According to DFT (LDA), SnSi3 in P3m1 (cell parameters taken from GeSi3) has a lowest optical-branch frequency at the BZ center (negative for an imaginary mode) of 22.44 cm^-1.

At the LAK level, FePt2Mn in Pmmm (-3% [010] uniaxial strain) shows a magnetic moment of 0.00 μB per atom.

According to MACE-MPA-0 (machine-learned potential), CoZnOS in P3m1 (+2.4% biaxial strain in the (0001) plane) has a strain energy of 5.053 meV atom⁻¹ and a mean biaxial stress (tension positive) of 1.923 GPa.

According to MACE-MPA-0 (machine-learned potential), MgSc2C2 in P-6m2 (-0.5% (0001) biaxial strain) has a volume of 15.0 Å^3/atom.

According to DFT (r2SCAN), a sheet of GeSc2Se2Te2 (remark: doubtful) has an ionization energy of 5.41 eV.

According to DFT (PBE), wurtzite SiGe (wurtzite input cell) has a VRH shear modulus G of 55.04 GPa, a polycrystalline Young's modulus (Hill) of 132.6 GPa, an elastic constant C11 of 157.1 GPa, an elastic constant C12 of 40.15 GPa and an elastic constant C13 of 25.08 GPa.

According to DFT (PBE), Ag5CuSn2 in Pmm2 has a density of electronic states g(E) within roughly 0.2 eV on either side of the Fermi level of 0.262 states/eV per atom.

At the DFT (PBEsol) level, CaPbGe2O6 in P4/mmm shows a density of 7.440 g/cm3, a mean distance to the closest neighbouring atom of 2.049 Å, a lattice constant a of 5.367 Å, a lattice constant c of 3.785 Å and an average Ca-site bond length (12 nearest neighbors) of 2.654 Å.

According to DFT (r2SCAN), Ta3NbC4 in Pm-3m (+2.4% biaxial strain in the (001) plane) has a N(EF) of 0.332 states/eV per atom.

At the PET-OMat-S (machine-learned potential) level, high quartz (SiO2) (+2% (11-20) biaxial strain) shows a volume of 14.3 Å^3/atom. Experimentally, unstrained SiO2 (P6222) has a volume of 13.23 Å³/atom (diffraction).

According to DFT (PBEsol), CuNb in Pm-3m (remark: doubtful) has a density of electronic states g(E) within roughly 0.2 eV on either side of the Fermi level of 0.646 states/eV per atom.

At the rVV10 level, GeTaCSn in R3m shows a ΔEf of 0.33 eV/atom.

According to hybrid DFT (HSE06), a 2D form of MoS2 (uniaxially strained by +2% along a shortest lattice vector) has a calculated bandgap of 2.01 eV.

At the PET-OMat-S (machine-learned potential) level, In3Ga3PAs5 in Pmm2 shows a volume of 26.1 Å^3/atom.

At the MACE-MPA-0 (machine-learned potential) level, NaYO2 in I41/amd (cell parameters taken from NaLuO2) shows a lowest optical-branch frequency at the BZ center (negative for an imaginary mode) of 96.42 cm^-1.

At the DFT (PBEsol) level, NbWAl10 in P312 (+1.5% (0001) biaxial strain) shows a volume of 15.9 Å^3/atom.